{"formula": "Mn2Pt9Sb", "sg": "P4/mmm, No. 123", "case": "gap: HSE06, wavelength: 248, period: 100, width: 30, height: 150", "xc": "Meep, on r2SCAN", "wire-grid polarizer extinction ratio at 248 nm [dB]": 22.3, "transmission of the wire grid at 248 nm [%]": 46}
{"formula": "AlGeP", "sg": "P3m1, No. 156", "xc": "Boltzmann equation in r2SCAN", "r2SCAN BTE coherent share of κ_lat at 300 K [%]": 0.00, "r2SCAN Boltzmann-transport lattice thermal conductivity anisotropy (highest/lowest direction) at 300 K": 1.79, "lowest principal lattice thermal conductivity at 300 K from the phonon Boltzmann equation with r2SCAN force constants [W/(m·K)]": 30.69, "average phonon linewidth-to-frequency ratio at 300 K from the Boltzmann transport equation with r2SCAN [%]": 0.30, "directionally averaged lattice thermal conductivity κL at 300 K from the r2SCAN phonon BTE [W/(m·K)]": 46.79, "r2SCAN orientationally averaged lattice thermal conductivity κ_lat for 20 nm grains at 300 K [W/(m·K)]": 8}
{"formula": "CaMo6S8", "sg": "R-3, No. 148", "xc": "r2SCAN+rVV10", "transport spin polarization (negative if minority spins dominate) [%]": 0.00, "Fermi velocity (RMS average) [10⁵ m/s]": 1.69, "smallest principal plasma frequency [eV]": 1.55, "resistivity–MFP product [10⁻¹⁶ Ω m²]": 35.0, "resistivity–mean free path product along the most favorable axis [10⁻¹⁶ Ω m²]": 29.4, "ρλ along the worst axis [10⁻¹⁶ Ω m²]": 38.7}
{"formula": "(113)-oriented Fe6AlGe surface", "sg": "P4/mmm, No. 123", "xc": "r2SCAN", "surface energy per unit area [J m⁻²]": 2.04}
{"formula": "LaGeBi", "sg": "Cmcm, No. 63", "case": "pair: Bi Ge", "xc": "a learned potential", "minimum ΔE_swap for one atom pair (MLIP energies and geometries, no DFT relaxation) [eV]": 0.26, "ΔE of the lowest-energy other atomic arrangement vs. the reference crystal by machine-learning force field (minimal cells, or any cell if clearly more stable than the reference, MLFF-relaxed and not DFT-relaxed) [meV atom⁻¹]": 77}
{"formula": "BeCdSn2P4", "sg": "I-4, No. 82", "xc": "r2SCANh", "static εr": 11.9}
{"formula": "Tl4SiS4", "sg": "Cc", "xc": "a calculation of effective masses (r2SCAN on HSE06's structure, without spin-orbit coupling)", "vertical energy spacing from the valence band edge to the next band below [eV]": 0.32}
{"formula": "cubic cesium silver bismuth chloride", "xc": "r2SCAN+rVV10", "density [g/cm3]": 4.29, "signed distance to the hull of all other phases (positive above) [meV atom⁻¹]": -18, "cohesive energy [eV/atom]": 3.14}
{"formula": "ScCoGe", "sg": "Pnma, No. 62", "xc": "PBEsol", "V/N [Å³/atom]": 14.8}
{"formula": "Mn6Fe7", "sg": "R-3m, No. 166", "xc": "r2SCAN+DMFT at 600 K with a fixed double counting", "relative change in resistivity for a tenfold reduction in the assumed scattering rate [%]": 4, "DMFT-calculated S²/ρ in the PM phase at 600 K [μW/(cm K²)]": 0.4, "κel (DMFT, PM phase, T = 600 K) [W/(m·K)]": 12.6}
{"formula": "ordered Hg0.25Cd0.75", "sg": "P63/mmc, No. 194", "xc": "r2SCAN", "density [g/cm3]": 9.99, "signed distance to the hull of all other phases (positive above) [meV atom⁻¹]": 7, "cohesive energy [eV/atom]": 0.91, "density of states at the Fermi energy [per eV per atom]": 0.28}
{"formula": "Cu3AsSe4", "sg": "I-42m, No. 121", "xc": "Meep, on r2SCAN", "wire-grid polarizer extinction ratio at 365 nm [dB]": 18.4, "transmission of the wire grid at 365 nm [%]": 66}
{"formula": "(131)-oriented V3Cr2B6 surface", "sg": "Cmmm, No. 65", "case": "spin-unpolarized", "xc": "PBEsol", "surface energy per unit area [J m⁻²]": 3.16}
{"formula": "hafnon (hafnium silicate)", "experimental value": "highest zone-centre phonon = 1022 cm⁻¹ (powder, Raman spectroscopy)", "xc": "r2SCANh", "remark": "without LO-TO splitting", "maximum zone-center phonon frequency (no LO-TO splitting) [cm^-1]": 1038}
{"formula": "AuPb2Sn", "sg": "I-42m, No. 121", "xc": "r2SCAN+rVV10", "density [g/cm3]": 11.69, "signed distance to the hull of all other phases (positive above) [meV atom⁻¹]": 21, "cohesive energy [eV/atom]": 3.42, "density of states at the Fermi energy [per eV per atom]": 0.40}
{"formula": "MgBeSi2P4", "sg": "I-4, No. 82", "xc": "r2SCAN", "lattice thermal conductivity along the most conductive direction at 300 K (BTE, r2SCAN) [W/(m·K)]": 37.09}
{"formula": "TlICl4", "sg": "I4/mcm, No. 140", "case": "temperature: 300", "xc": "Boltzmann equation in r2SCAN", "average phonon linewidth-to-frequency ratio at 300 K from the Boltzmann transport equation with r2SCAN [%]": 12.11}
{"formula": "Mg2MnF6", "sg": "P42/mnm, No. 136", "xc": "r2SCAN", "modulus of elasticity in shear [GPa]": 44, "Young's modulus of elasticity [GPa]": 115}
{"formula": "CdIn2SnAs4", "sg": "I-42m", "case": "(103) surface", "xc": "r2SCAN+rVV10", "surface energy per unit area [J m⁻²]": 0.74}
{"formula": "Ti2NiB2", "sg": "Cmmm", "xc": "r2SCAN+rVV10", "density [g/cm3]": 5.62, "signed distance to the hull of all other phases (positive above) [meV atom⁻¹]": 25, "cohesive energy [eV/atom]": 6.28, "density of states at the Fermi energy [per eV per atom]": 0.54}
{"formula": "In4Se3S2", "sg": "C2/m, No. 12", "xc": "r2SCAN with the coupling to phonons", "γ (r2SCAN, with SOC correction if any) [mJ/(mol K²)]": 7.18}
{"formula": "monoclinic strontium orthosilicate", "xc": "G0W0 with spin-orbit coupling", "computed energy band gap [eV]": 7.50}
{"formula": "Sr3GaSbO7", "sg": "I4mm", "xc": "HSE06", "net spin moment [μ_B/atom]": 0.00}
{"formula": "Ti3TaAl2C2", "sg": "P3m1, No. 156", "xc": "r2SCAN, from the optical spectrum", "Drude plasma energy ħω_p [eV]": 3.25}